Simulation summary

At the HSE06 level, Lu2Si2S7 (C2/m) shows a calculated smallest valence-to-conduction band gap at the same k-point of 3.094 eV. At the HSE06+D3 level, C9H4BrN3S2 (P21/c) shows a calculated smallest valence-to-conduction band gap at the same k-point of 2.594 eV. At the r²SCANh level, beta-caesium lead bromide (-1% uniaxial strain along [100]) shows a calculated smallest valence-to-conduction band gap at the same k-point of 2.697 eV. According to HSE06, Ga5AlP4As2 (Cm, no. 8) has a calculated smallest valence-to-conduction band gap at the same k-point of 2.196 eV. At the rev-vdW-DF2 level, ordered Sn0.5Ge0.5SSe (Cm, no. 8) (-1% biaxial strain in the (100) plane) shows a calculated smallest valence-to-conduction band gap at the same k-point of 0.345 eV. At the HSE06+D3 level, C10H4F2O2Se (Pnma, no. 62) shows a calculated smallest valence-to-conduction band gap at the same k-point of 4.413 eV and a hole effective mass (harmonic mean over directions) of 8.587 mₑ. According to evGW0@PBEsol, ordered LiInTe1.5S0.5 (C2, no. 5) has a calculated smallest valence-to-conduction band gap at the same k-point of 2.513 eV. At the HSE06 level, 21H-carborundum (+3% biaxial strain in the (0001) plane) shows a calculated smallest valence-to-conduction band gap at the same k-point of 3.629 eV. Experiment gives unstrained SiC (cubic, F-43m) a smallest direct gap of 6.0 eV (300 K). According to WC, c-trizirconium tetranitride (I-43d, no. 220) has a calculated smallest valence-to-conduction band gap at the same k-point of 0.616 eV. In the lab, Zr3N4 (I-43d) shows a band gap of 1.6 eV (cubic Th3P4 type, direct; spectroscopy combined with theory, soft X-ray spectroscopy). At the HSE06 level, Fe2Si8As3P5 (P1) (P1 order with 53% unlike pairs) shows a calculated smallest valence-to-conduction band gap at the same k-point of 2.019 eV and an energy relative to the P1 ordering with 58% unlike pairs of -5.437 meV atom⁻¹. According to r²SCANh, indium mononitride (InN) (R3m, no. 160) has a calculated smallest valence-to-conduction band gap at the same k-point of 0.387 eV. In experiments on InN (wurtzite, P63mc), the band gap is 0.7 eV (298 K, approximate). At the HSE06 level, strontium zincate (SrZnO2) (R-3m, no. 166) (+1% biaxial strain in the (10-10) plane) shows a calculated smallest valence-to-conduction band gap at the same k-point of 4.351 eV, a hole effective mass (harmonic mean over directions) of 1.388 mₑ, an E(ε) − E(0) of 1.557 meV atom⁻¹ and an average in-plane stress (tensile positive) of 1.422 GPa. Measurements on SrZnO2 (Pnma) find a band gap of 3.95 eV (nanostructure, optical absorption edge). According to HSE06, ordered Ge0.5Sn0.25Si0.25O2 (Pmmm, no. 47) (-2% uniaxial strain along [001]) has a calculated smallest valence-to-conduction band gap at the same k-point of 3.735 eV. At the HSE06 level, rock-salt stannous telluride (+0.5% uniaxial strain along [111]) shows a calculated smallest valence-to-conduction band gap at the same k-point of 0.329 eV and a median optical transition energy E_med of 1.674 eV. Experiment gives unstrained SnTe (Fm-3m) a band gap of 0.2 eV. At the HSE06 level, CsAgBr2 (P4/nmm, no. 129) shows a calculated smallest valence-to-conduction band gap at the same k-point of 3.545 eV and a hole effective mass (harmonic mean over directions) of 0.931 mₑ. At the evGW0@r²SCAN level, orthorhombic perovskite cadmium metatitanate (Pnma, no. 62) (+0.8% uniaxial strain along [001]) shows a calculated smallest valence-to-conduction band gap at the same k-point of 3.867 eV and a median optical transition energy E_med of 7.119 eV. As measured, unstrained CdTiO3 (Pnma) has a band gap of 2.8 eV (powder, diffuse reflectance). According to PBEsol, magnesium zirconium trioxide (MgZrO3) (P4mm, no. 99) has a calculated smallest valence-to-conduction band gap at the same k-point of 2.509 eV. According to r2SCAN, Pb2Cd3SnS6 (P3m1, no. 156) (on the lattice of Pb2Cd3SnSe6) (remark: doubtful: a control may not isolate what it is meant to, or may not be quite as described) has a calculated smallest valence-to-conduction band gap at the same k-point of 1.103 eV. According to vdW-DF-cx, Sb2Se2Te (R-3m) (+2% uniaxial strain along [0001], other dimensions held) has a calculated smallest valence-to-conduction band gap at the same k-point of 0.597 eV. At the LDA level, barium aluminum niobate (Ba2AlNbO6) (Fm-3m, no. 225) (+1% biaxial strain in the (111) plane) shows a calculated smallest valence-to-conduction band gap at the same k-point of 3.038 eV. According to HSE06, RaPtCl6 (R-3m, no. 166) has a calculated smallest valence-to-conduction band gap at the same k-point of 3.029 eV and a median optical transition energy E_med of 8.906 eV. At the B3LYP level, Ca4TiSiO8 (Cmmm) shows a calculated smallest valence-to-conduction band gap at the same k-point of 4.728 eV. According to HSE06, lithium metagallate (LiGaO2) (P6_3/mmc, no. 194) has a calculated smallest valence-to-conduction band gap at the same k-point of 4.551 eV. Measurements on LiGaO2 (Pna21) find a band gap of 5.2 eV. According to HSE06, Mg2ZnBN3 (P6_3/mmc, no. 194) (-0.75% biaxial strain in the (0001) plane) has a calculated smallest valence-to-conduction band gap at the same k-point of 2.136 eV, a hole effective mass (harmonic mean over directions) of 0.512 mₑ, an E(ε) − E(0) of 1.071 meV atom⁻¹ and an average in-plane stress (tensile positive) of -1.980 GPa. At the HSE06 level, RuIn3 (P4_2/mnm, no. 136) (-1.6% uniaxial strain along [100]) shows a calculated smallest valence-to-conduction band gap at the same k-point of 1.150 eV, an E(ε) − E(0) of 2.587 meV atom⁻¹ and a uniaxial stress σ (positive in tension) of -2.097 GPa. At the HSE06+D3(BJ) level, Pt3NiS8 (R-3m, no. 166) shows a calculated smallest valence-to-conduction band gap at the same k-point of 1.060 eV. At the GW (G0W0 from r²SCAN) level, Mg4Sn3S7 (Imm2, no. 44) (at 1.5 GPa) shows a calculated smallest valence-to-conduction band gap at the same k-point of 1.080 eV. According to HSE06+D3, Ge6H12N3OP (R3m, no. 160) has a calculated smallest valence-to-conduction band gap at the same k-point of 3.864 eV. At the r2SCAN level, fluorite-type strontium dichloride shows a calculated smallest valence-to-conduction band gap at the same k-point of 6.047 eV. As measured, it has a band gap of 7.5 eV. At the PBEsol level, SiGe3N4O2 (P1) (+3% biaxial strain in the (001) plane) shows a calculated smallest valence-to-conduction band gap at the same k-point of 2.869 eV. At the vdW-DF level, CsK2Au3C6 (C2/m) shows a calculated smallest valence-to-conduction band gap at the same k-point of 2.454 eV. According to GW (G0W0 from r²SCAN), C5H5BO4 (P2_1/c, no. 14) (+1.2% biaxial strain in the (001) plane) has a calculated smallest valence-to-conduction band gap at the same k-point of 5.393 eV.